Calculated properties

We ran r²SCAN on orthorhombic SnGe3Se3Te (Amm2) (+2% biaxial strain in (100), no Poisson relaxation) and found that its onset of strong absorption (10 per μm) is 1.058 eV, its reflectance at 589 nm is 63.24 %, its refractive index at 589 nm is 4.683, its extinction coefficient at 589 nm is 4.320, its refractive index at 193 nm is 1.010 and its extinction coefficient at 193 nm is 1.983.
When WC (Fm-3m) is calculated with PBEsol, the bulk modulus is 392 GPa. In experiments on WC (WC type, P-6m2), the bulk modulus is 384 GPa.
We ran AM05 on trigonal IrNi3Ti6Al2 (P3m1) and found that its density of states within about 0.4 eV of the Fermi level is 0.975 states/eV per atom and its largest spin moment on one atom is 0.010 μB.
We ran EAM (force field) on monoclinic CoPtCu5 (Cm) (ε_biax = -1% in the (001) plane) and found that its volume is 11.6 Å³ per atom.
We ran WC on cubic HgSnBi2 (Fm-3m) (P = 4.5 GPa) (remark: doubtful) and found that its density of states within about 0.2 eV of the Fermi level is 0.638 states/eV per atom and its mean Fermi velocity is 8.481 10⁵ m/s.
When rhombohedral NaLaZr2O6 (R3) is calculated with HSE06, the calculated band gap is 5.53 eV.
When trigonal HfSn4Se10 (P-3m1) (uniaxial strain ∥ [1-100]: -4.5%) is calculated with sX-LDA, the calculated band gap is 0.32 eV.
We ran MACE-MPA-0 (machine-learned potential) on orthorhombic Bi2TeO6 (Cmce) (uniaxial strain ∥ [010]: -1%) and found that its volume is 14.1 Å³ per atom.
When Ag3CuSe2 (Ibam) is calculated with r²SCAN, the calculated band gap is 0.54 eV.
When tetragonal Y2AuPd3 (P4mm) (uniaxial strain ∥ [100]: +1%) is calculated with PET-OMat-S (machine-learned potential), the volume is 19.9 Å³ per atom.
We ran HSE06 on monoclinic Al7P6Sb (Cm) (uniaxial strain ∥ [010]: +0.75%) and found that its calculated smallest direct gap is 1.271 eV.
When triclinic C4H5NO4S (P-1) is calculated with r²SCAN+rVV10, the volume is 9.7 Å³ per atom. Experimentally, C4H5NO4S (P-1) has a volume of 10.29 Å³/atom (150 K, diffraction).
We ran LDA on rhombohedral Sc4AuCu2Zn (R-3m) and found that its energy of formation is -0.43 eV per atom.
We ran r²SCAN on monoclinic SrCaFeN2 (C2/m) and found that its net moment is 0.00 μB per atom.
When Ta2Co7 (C2/m) is calculated with MACE-MPA-0 (machine-learned potential), the bulk modulus is 241 GPa.
We ran rVV10 on C5H4P2O3Te2 (P-1) and found that its lowest optical phonon at the zone centre (negative if imaginary) is -80.58 cm⁻¹.
When trigonal GeSb4S7 (P-3m1) (ε_biax = +0.75% in the (0001) plane) is calculated with r²SCAN0, the calculated smallest direct gap is 1.541 eV.
We ran r²SCAN on rhombohedral Ta7Rh6 (R-3m) and found that its calculated band gap is 0.00 eV.
We ran GLLB-SC on tetragonal Mg2HgZnS4 (I-42m) (strained +1.5% in shear between [100] and [001]) and found that its mean electron mass is 0.24 electron masses.
We ran r²SCAN on trigonal PdAu2In2 (P-3m1) (keeping the CoAu2In2 lattice) and found that its mean distance to the nearest neighbour is 2.730 Å and its mean distance from the Pd site to its 6 nearest neighbours is 2.808 Å.
We ran WC on tetragonal IrRh6In (P4/mmm) (uniaxial strain ∥ [001]: -1.5%) and found that its density of states within about 0.2 eV of the Fermi level is 0.910 states/eV per atom.
We ran HSE06 on tetragonal Ca2AuCu4As3 (P-4m2) (+2.4% biaxial strain in (001), no Poisson relaxation) and found that its calculated band gap is 0.00 eV.
We ran PBEsol on triclinic CoIrSb2O8 (P-1) and found that its density of states within about 0.4 eV of the Fermi level is 0.498 states/eV per atom.
We ran r²SCAN on tetragonal Rb3NiO2 (P4_2/mnm) (ε = +2.25% along [110], all other strain components zero) and found that its net moment is 0.17 μB per atom.